SnGe9Si6 (#216) by HSE06 with spin-orbit coupling => calculated band-gap energy 0.76 eV
Sc4SeS4 (#12) by DFT-r2SCAN => shear modulus 49 GPa, elastic modulus 120 GPa
AlCr2O5(100) surface (#63) by DFT-r2SCAN => γ_surf 1.14 J m-2
SnV16S24 (#162) by DFT-r2SCAN => ρ_calc 4.12 g/cm³, decomposition energy ΔE_d (compound minus competing phases) 77 meV/atom, cohesive energy 4.78 eV/atom, N(E_F) 0.20 per eV per atom
InSn3 (P-4m2) by r²SCAN+rVV10 => calculated band-gap energy 0.00 eV
Mg2Al2O5 (#51) by DFT-HSE06 => magnetization M 0.00 μB/atom
Mg3Zn11O14 (#143) by the study of doping limits (r²SCAN+rVV10, against HSE06's band edges) => n-type pinning energy below the CBM -1.52 eV, E_pin(p-type) − E_VBM -0.03 eV
Rb3Ta3W13S32 (#174) by r²SCAN+rVV10 => formation energy from the elements -1.05 eV/atom
RbV4O10 (#63) by DFT-r2SCAN (remark: the magnetic order is undecided) => magnetization M 0.00 μB/atom
WSi2O6 (Pbcn) by r²SCAN+U => volume 11.9 Å³ per atom
Zr3O (P321) by DFT-PBEsol => ρ_calc 6.88 g/cm³, decomposition energy ΔE_d (compound minus competing phases) 86 meV/atom, N(E_F) 0.52 per eV per atom
PrIrTe(210) surface (#216) by r²SCAN+rVV10 => γ_surf 1.13 J m-2
LiBa24Sb6I29(201) surface (#8) by DFT-r2SCAN (remark: may be polar) => γ_surf 0.19 J m-2
KB5C (#99), H interstitial (H_i) by r²SCAN+rVV10, against HSE06's band edges => depth of the donor charge transition level from the CBM 0.18 eV, acceptor ionization energy 1.42 eV, energy separation between the deepest defect level and the nearest band edge 0.18 eV
KSi2Se4 (#12) by r²SCAN+rVV10 => formation energy from the elements -0.67 eV/atom
Hf3TiPo2(001) surface (#51) by r²SCAN+D4 => work function 3.58 eV
NiPtP4 (#2) by r²SCAN+D4 => shear modulus 80 GPa, elastic modulus 201 GPa
Li2In5As3Te4 (Cmc21) by DFT-HSE06 => calculated band-gap energy 1.09 eV
FeIr2Be(111) surface (#225) by DFT-r2SCAN => γ_surf 3.11 J m-2
Zn4Fe2O7 (#11) by r²SCAN+U => shear modulus 22 GPa, elastic modulus 56 GPa
Cs2La2Ti3O10 (#139) by r²SCAN+U => bulk modulus B 66 GPa
LuNpS2 (#166) by DFT-r2SCAN => elongation of the equilibrium morphology 1.04, flatness of the crystal's equilibrium form 1, percentage of total facet area from the dominant form in the equilibrium morphology 99 %, Wulff-averaged surface energy 0.71 J m-2, formation energy ΔE_f for a 5 nm crystallite -1.946 eV/atom, Wulff shape sphericity Ψ 0.81
Pt2CoGa(213) surface (#139) by DFT-r2SCAN => work function 4.89 eV
high-pressure δ-vanadia by r²SCANh => volume 10.1 Å³ per atom [measured: V2O5 (Pmmn): volume 12.65 Å³/atom (diffraction)]